Calculated properties

MoTiSnS6 (Cm, monoclinic) by DFT (PBEsol) => theoretical band gap 0.00 eV
Fe (I4/mmm), +4.5% shear strain between [100] and [001] by DFT (PBEsol) => density of states within about 0.4 eV of the Fermi level 1.298 states/eV per atom, largest spin moment on one atom 1.513 μB; vs measured: unstrained Fe (fcc, Fm-3m): ordered moment = 0.7 μB (for Fe, metastable fcc phase)
In2CaSe4 (Aem2, orthorhombic) by DFT (PBEsol) => formation energy -0.85 eV per atom
ordered Ti0.5Hf0.5SnO4 (P-1, triclinic) by DFT (PBEsol) => electron effective mass 1.00 electron masses
scandium monogermanide (Cmcm, orthorhombic) by DFT (PBEsol) => density of states within about 0.2 eV of the Fermi level 0.502 states/eV per atom, mean Fermi velocity 4.429 10⁵ m/s
ordered In0.5Ga0.5AlO3 (Pm, monoclinic) by PBE+D3(BJ) => theoretical band gap 2.01 eV
ordered Ga0.5Al0.5N (R-3m, rhombohedral), -2% biaxial strain parallel to (0001) by DFT (PBEsol) => volume 8.5 Å³ per atom
MgKP (P4/nmm, tetragonal) by r2SCAN meta-GGA => volume 24.9 Å³ per atom
B2 IrLu, +1% biaxial strain parallel to (001) by DFT (PBEsol) (remark: doubtful) => density of states within about 0.2 eV of the Fermi level 0.264 states/eV per atom, mean Fermi velocity 2.688 10⁵ m/s
W5Ti (Cmmm, orthorhombic), at 3 GPa by PET-MAD-S 1.6 (machine-learned potential) => volume 15.8 Å³ per atom
PbC7 (P-6m2, hexagonal) by PBE+D3 (remark: doubtful) => density of states within about 0.2 eV of the Fermi level 0.097 states/eV per atom
GaZn2CuSe4 (R3m, rhombohedral), +1% biaxial strain parallel to (0001) by DFT (PBEsol) => theoretical band gap 0.00 eV
SbTaCl8 (P2, monoclinic) by HSE06@PBE => theoretical band gap 3.07 eV
marcasite-type OsP2 (Pnnm) by DFT (PBEsol) (remark: doubtful) => mean electronic relative permittivity 17.98, long-wavelength refractive index (mean over directions) 4.240
NbV3O8 (Cmmm) by PET-OMat-S (machine-learned potential) => bulk modulus 216 GPa
SnPb5S3Se3 (Cm, monoclinic) by DFT (PBEsol) => formation energy -0.52 eV per atom
ordered InGa0.5Al0.5O3 (Cm, monoclinic), -1.2% [100] uniaxial strain by DFT (PBE) => energy relative to the unstrained cell 0.580 meV/atom, uniaxial stress, positive in tension -1.143 GPa
AlRu2Ti (P4/mmm, tetragonal) by DFT (PBE) => lowest optical phonon at the zone centre (negative if imaginary) 150.8 cm⁻¹
BaCaTi2O6 (P4/mmm), +2.4% biaxial strain in the (110) plane, other dimensions held by DFT-LDA => energy relative to the unstrained cell 18.27 meV/atom, mean in-plane stress, positive in tension 10.11 GPa
ordered Ta0.5Nb0.5N (Imm2, orthorhombic), +2.4% (001) biaxial strain, out-of-plane dimension fixed by PET-OMat-S (machine-learned potential) => energy relative to the unstrained cell 31.33 meV/atom, mean in-plane stress, positive in tension 17.89 GPa
NaCl-type cesium fluoride, +1.5% biaxial strain parallel to (001) by DFT (PBEsol) => static dielectric constant 10.5; vs measured: unstrained CsF (NaCl structure, Fm-3m): static permittivity = 8.08 (300 K, 500 Hz to 20 MHz)
BaHgBi (P63/mmc), at 1 GPa by WC => density of states within about 0.2 eV of the Fermi level 0.488 states/eV per atom
VSn2Se6, 2D sheet, under an in-plane biaxial strain of +0.75% by DFT (PBE) => mean distance to the nearest neighbour 2.607 Å, height between the outermost atoms 3.274 Å, shortest distance from Se to its first shell of neighbours 2.504 Å, longest distance from Se to its first shell of neighbours 2.792 Å
Cd6S5Se (P-4m2, tetragonal) by DFT (PBEsol) => theoretical smallest direct gap 0.860 eV
Y2ZnSe4 (I-42m, tetragonal) by DFT-LDA => hole mass (harmonic mean over directions) 0.930 m_e
VTaO5 (Pnma, orthorhombic), -2.4% biaxial strain parallel to (001) by DFT (PBEsol) => energy relative to the unstrained cell 10.15 meV/atom, mean in-plane stress, positive in tension -3.926 GPa
AsTe2I (Pmma, orthorhombic) by PET-MAD-S 1.6 (machine-learned potential) => shear modulus (Hill average) 11.43 GPa, Young's modulus (Hill average) 29.97 GPa, Poisson's ratio (Hill average) 0.311, longitudinal speed of sound in a polycrystal 2.715 km/s, transverse speed of sound in a polycrystal 1.423 km/s, elastic Debye temperature 146.8 K
ordered Sn0.0625Ge0.0625Si0.875 (P-42m, tetragonal), +0.8% biaxial strain parallel to (001) by DFT (PBE) => theoretical band gap 0.32 eV
Si2GeO6 (C2, monoclinic), +1.6% biaxial strain parallel to (001) by vdW-DF-C09 => electron effective mass 0.62 electron masses
Ir2PtCoSi4 (Pm, monoclinic) by DFT (PBEsol) (remark: doubtful: it includes the strain energy of another functional's geometry) => formation energy -0.69 eV per atom
silicon dioxide (P6222, hexagonal), at 10 GPa by PBE+D3(BJ) => volume 12.9 Å³ per atom; vs measured: SiO2 (P6222) at ambient pressure: volume = 13.23 Å³/atom (diffraction)
beta-lithium sulphate, -1.5% [010] uniaxial strain by DFT (PBEsol) => theoretical smallest direct gap 6.186 eV